First-principles data

Fe3Ni2 (C2/m) by PET-OMat-S (machine-learned potential) -> volume per atom 11.4 Å^3/atom
In (Fm-3m) by MACE-MPA-0 (machine-learned potential) -> volume per atom 27.2 Å^3/atom; vs lab value: In (I4/mmm): volume 25.49 Å³/atom (diffraction)
ZrTiO4 (Pmmm) by r2SCAN -> volume per atom 11.7 Å^3/atom
NaCl-type HgS by PET-OMat-S (machine-learned potential) -> volume per atom 21.7 Å^3/atom; vs lab value: HgS (F-43m): volume 25.05 Å³/atom (diffraction)
zinc-blende GaP (F-43m) by PBEsol -> volume per atom 20.1 Å^3/atom; vs lab value: volume 20.24 Å³/atom (diffraction)
Ba2TaSnO6 (Fm-3m) by PBEsol -> volume per atom 14.9 Å^3/atom
SiO2 (Cc) by PBE -> volume per atom 15.7 Å^3/atom; vs lab value: volume 14.74 Å³/atom (diffraction)
AlIn5PSb5 (P1) by LDA -> volume per atom 31.3 Å^3/atom
ordered Sc0.75Al0.25N (R-3m) by MACE-MPA-0 (machine-learned potential) -> volume per atom 10.7 Å^3/atom
PtTe (P63/mmc) by PET-OMat-S (machine-learned potential) -> volume per atom 22.2 Å^3/atom; vs lab value: volume 19.93 Å³/atom (diffraction)
Zn2Cd2TeSe3 (R3m) by Stillinger-Weber (force field) -> volume per atom 26.4 Å^3/atom
Na2ClF (P4/mmm) by PBEsol -> volume per atom 17.9 Å^3/atom
Hf2CN (P4/mmm) by PBE -> volume per atom 12.2 Å^3/atom
antiperovskite Sr3NSb by PET-OMAD-S (machine-learned potential) -> volume per atom 27.0 Å^3/atom
ordered Al1.5Ga0.5O3 (Cm) by PBEsol -> volume per atom 9.7 Å^3/atom
Li2Pd3SN8 (R-3m) by r2SCAN -> volume per atom 10.6 Å^3/atom
SnSi2 (P3m1) by r2SCAN+rVV10 -> volume per atom 24.6 Å^3/atom
wurtzite HgSe (P63mc) by Stillinger-Weber (force field) -> volume per atom 28.2 Å^3/atom; vs lab value: HgSe (F-43m): volume 27.98 Å³/atom (diffraction)
WNb3C4 (Pm-3m) by PET-MAD-S 1.6 (machine-learned potential) -> volume per atom 11.1 Å^3/atom
Ti2Pt2AlAs (Pmn21) by PET-OMAD-S (machine-learned potential) -> volume per atom 15.4 Å^3/atom
InBiO3 (R32) by SevenNet-0 (machine-learned potential) -> volume per atom 15.1 Å^3/atom; vs lab value: InBiO3 (Pna21): volume 13.99 Å³/atom (diffraction)
PdCs2C2 (P-3m1) by PBE -> volume per atom 30.3 Å^3/atom; vs lab value: volume 29.02 Å³/atom (diffraction)
InGa2Al2Sb5 (Cm) by PBE -> volume per atom 31.3 Å^3/atom
GaAlS3 (R3c) by PBEsol -> volume per atom 17.6 Å^3/atom
WMo2TaCN3 (P3m1) by PBE -> volume per atom 10.5 Å^3/atom
Tl2CO (P3m1) by PBE -> volume per atom 19.2 Å^3/atom
Mg2ZnSi3N6 (Cm) by PBE+D3(BJ) -> volume per atom 10.7 Å^3/atom
ordered Cd0.5Hg0.5Te (Cm) by Stillinger-Weber (force field) -> volume per atom 33.8 Å^3/atom
BiSb5Se3Te6 (Cm) by r2SCAN+rVV10 -> volume per atom 31.3 Å^3/atom
Cd6Te3SSe2 (Cm) by PBE+D3(BJ) -> volume per atom 31.3 Å^3/atom
WMoTi2S8 (Pm) by GFN1-xTB (tight binding) (remark: doubtful: it relaxed to a cell whose proportions differ from the given one's by over 8%) -> volume per atom 17.0 Å^3/atom
Ca2SrF6 (I4/mmm) by PET-MAD-S 1.6 (machine-learned potential) -> volume per atom 14.4 Å^3/atom